MS-PBEl run on CrRu3 (space group #221) finished: ΔE_f = 0.16 eV/atom
rev-vdW-DF2 run on Ni3Si (space group Pm-3m) finished: ΔE_f = -0.46 eV/atom; vs experiment: formation enthalpy = -149.1 kJ/mol (298 K)
r²SCAN run on Sc4PtAg2Ga (space group #166) finished: ρ_calc = 7.221 g/cc, avg. NN distance r_NN = 2.861 Å, cell length a = 4.756 Å, length of lattice vector c = 23.25 Å, average of the 14 shortest interatomic distances from the Ag site = 3.106 Å
HSE run on C4H24F12N12Zr2 (space group #2) (remark: doubtful: this method may have relaxed the cell to another structure than the given one) finished: effective mass of electrons = 1.20 m0
SevenNet-0+D3(BJ) (machine-learned potential) run on Al3InS4F4 (space group P3m1) finished: ΔE_f = -1.78 eV/atom
BEEF-vdW run on CoRuAl (space group I4mm) finished: ΔE_f = -0.29 eV/atom
GGA-PBEsol run on CoAu5Al2Bi2 (space group #156) finished: cell volume per atom = 20.4 Å3/atom
r²SCAN run on K2FeO2F4 (space group #12) finished: ΔE_f = -1.99 eV/atom
TASK run on Rb2AgAuH6 (space group I4/mmm) finished: harmonic average of the effective mass of holes over crystal directions = 0.355 m0
N12 run on Rb3NiH6 (space group #225) finished: ΔE_f = 0.05 eV/atom
HSE run on V4CdO10 (space group #38), uniaxial [001] strain of -0.75% finished: net magnetic moment μ = 0.13 Bohr magnetons per atom
BEEF-vdW run on LaPtSbO6 (space group #162) finished: cell volume per atom = 14.6 Å3/atom
GGA-PBEsol run on Ta (space group Im-3m) finished: cell volume per atom = 17.7 Å3/atom; vs experiment: volume = 18.01 Å³/atom (diffraction)
PET-OMAD-S (machine-learned potential) run on TeO2 (space group #43) finished: cell volume per atom = 15.4 Å3/atom; vs experiment: TeO2 (P41212): volume = 14.70 Å³/atom (diffraction)
LDA run on HfNb3O8 (space group #166), under biaxial strain of +2% in the (0001) plane finished: electronic density of states near the Fermi level (within about 0.4 eV) = 0.638 states/eV per atom
LDA run on Y2ScGaN4 (space group Pmm2) finished: calculated smallest direct gap = 0.473 eV
TPSS run on NaLiHfF6 (space group P312) finished: calculated bandgap = 8.16 eV
r²SCAN run on Ba2SnO2S2 (space group P21/m) finished: 50th-percentile optical transition energy = 7.064 eV
HSE12 run on La2YBiTe2 (space group #44), uniaxial [001] strain of +2.4% finished: electronic density of states near the Fermi level (within about 0.2 eV) = 0.407 states/eV per atom, strain energy = 3.222 meV/atom, σ_uniaxial (tensile > 0) = 1.304 GPa
AM05 run on Ba2VO3H (space group Immm), at 12 GPa finished: net magnetic moment μ = 0.00 Bohr magnetons per atom
PBEsol+DMFT run on Z-phase NbCrN finished: largest long-lived d-shell local moment in the paramagnetic state = 0.112 Bohr magnetons, maximum short-time (τ = 0) d-shell moment = 1.909 Bohr magnetons, quasiparticle mass enhancement = 1.217
PBEsol+DMFT run on Mg5FeS6 (space group #12) finished: largest long-lived d-shell local moment in the paramagnetic state = 3.816 Bohr magnetons, maximum short-time (τ = 0) d-shell moment = 3.843 Bohr magnetons
MACE-MPA-0 (machine-learned potential) run on TiO (space group F-43m) finished: relative energy E_rel (reference: P-62m structure) = 38.12 meV/atom
r²SCAN run on LiNiO2 (space group #15) finished: average of the 2 shortest interatomic distances from the Li site = 1.971 Å
GGA-PBEsol run on RuAl4Ni5 (space group #156), in the RuCo4Ni5 lattice finished: avg. NN distance r_NN = 2.401 Å, average of the 12 shortest interatomic distances from the Al site = 2.528 Å
r²SCAN run on Ga4B3P7 (space group #44), in the Al4B3P7 lattice finished: calculated smallest direct gap = 1.120 eV
GGA-PBEsol run on TiPd3Au2 (space group #65) finished: minimum optical phonon frequency ω_min at the Γ point (imaginary modes negative) = 88.76 cm^-1
HSE run on Pd7PbP2 (space group #139), under biaxial strain of +2.4% in the (001) plane (remark: doubtful) finished: electronic density of states near the Fermi level (within about 0.2 eV) = 0.328 states/eV per atom
GGA-PBEsol run on RhCo7 (space group #225), under biaxial strain of +3% in the (001) plane finished: net magnetic moment μ = 1.56 Bohr magnetons per atom
r²SCAN run on FeAlGe (space group P42/mmc) finished: ΔE_f = 0.02 eV/atom
GGA-PBEsol run on U2Fe3Sn (space group P63/mmc) (remark: doubtful) finished: ρ_calc = 13.44 g/cc, avg. NN distance r_NN = 2.493 Å, cell length a = 5.215 Å, length of lattice vector c = 8.000 Å, average of the 6 shortest interatomic distances from the Sn site = 2.576 Å
SCC-DFTB (tight binding) run on Ag (space group Im-3m), at 10 GPa finished: cell volume per atom = 17.8 Å3/atom; vs experiment: Ag (Fm-3m) at ambient pressure: volume = 17.06 Å³/atom (diffraction)